Calculations on Sc3H2FBr3I3 in Cm with LAK yield a calculated VBM–CBM gap of 2.7 eV. Calculations on Ni3Nb2 in Immm (lattice fixed to that of Nb2Pt3) with DFT (PBEsol) yield a density of electronic states g(E) within roughly 0.2 eV on either side of the Fermi level of 0.955 states/eV per atom. Calculations on ZnGeO3 in Pmma with r2SCAN0 yield a calculated VBM–CBM gap of 4.0 eV. Calculations on AuRhO2 in P63/mmc with SevenNet-l3i5 (machine-learned potential) (remark: without LO-TO splitting) yield a highest-frequency Γ mode without LO–TO splitting of 680 cm⁻¹. With AM05, we obtain for NiAs-type NbS in P63/mmc a density of electronic states g(E) within roughly 0.2 eV on either side of the Fermi level of 0.641 states/eV per atom and a mean Fermi speed of 5.260 10⁵ m/s. With SCAN+rVV10, we obtain for SnNi2In in P4/mmm a density of electronic states g(E) within roughly 0.2 eV on either side of the Fermi level of 0.306 states/eV per atom and a mean Fermi speed of 7.948 10⁵ m/s. Calculations on CsSbTeO6 in P312 with DFT (PBEsol) yield an elastic stiffness constant C13 of 17.24 GPa, an elastic stiffness constant C33 of 50.25 GPa, an elastic stiffness constant C44 of 12.07 GPa, a ν (Hill average) of 0.302, a polycrystalline longitudinal elastic wave velocity v_l of 4.157 km/s and an aggregate shear-wave velocity V_S of 2.213 km/s. With WC, we obtain for cubic CdS in F-43m (strained +3% in shear between [110] and [001]) a calculated smallest direct gap of 0.863 eV. Experiment gives unstrained CdS (sphalerite, F-43m) a band gap of 2.4 eV. With WC, we obtain for AlZrSe in P4/nmm (remark: doubtful: it includes the strain energy of another functional's geometry) a formation energy per atom of -0.9 eV/atom. With r2SCAN+D3(BJ), we obtain for Sb2S2Se in R-3m a formation energy per atom of -0.3 eV/atom. Calculations on Tl2ZnCl2 in I4/mmm with DFT (PBEsol) yield an average electron effective mass of 0.33 m₀. With hybrid DFT (HSE06), we obtain for fluorite-type LuH2 (strained +3% in shear between [001] and [110]) a calculated VBM–CBM gap of 0.0 eV. Experimentally, unstrained LuH2 (cubic fluorite, Fm-3m) has a band gap of 0 eV (metallic, no gap).